First-principles data

- CaLaRu4Ge4 in P4/mmm, tetragonal: PBEsol density 8.030 g/cm³, mean distance to the nearest neighbour 2.593 Å, lattice constant a 4.259 Å, lattice constant c 9.961 Å, mean distance from the Ru site to its 4 nearest neighbours 2.422 Å
- wolframite-type NiMoO4, -3% (001) biaxial strain: LDA+U largest spin moment on one atom 1.643 μB [measured: unstrained NiMoO4 (C2/m): ordered moment = 1.62 μB (for Ni, 1.5 K, neutron powder diffraction)]
- Ge3SSe5 in P31m, trigonal: rev-vdW-DF2 lowest optical phonon at the zone centre (negative if imaginary) 65.44 cm⁻¹
- InHgGaF6 in P312, trigonal: r2SCAN formation energy -2.20 eV per atom
- Hf3S5Te in P3m1, trigonal, +1.2% (0001) biaxial strain: HSEsol theoretical band gap 0.00 eV
- CsRb2MnO4 in I-4, tetragonal: r2SCAN largest spin moment on one atom 1.701 μB
- GeSc2S2Te2 in Pmm2, orthorhombic, at p = 0.5 GPa: GAM (remark: doubtful) density of states within about 0.4 eV of the Fermi level 0.135 states/eV per atom
- Cu3SbS4 in Amm2, Ima2 order: BLYP (remark: doubtful: a label or description may not fit the structure that was computed) density of states within about 0.4 eV of the Fermi level 0.524 states/eV per atom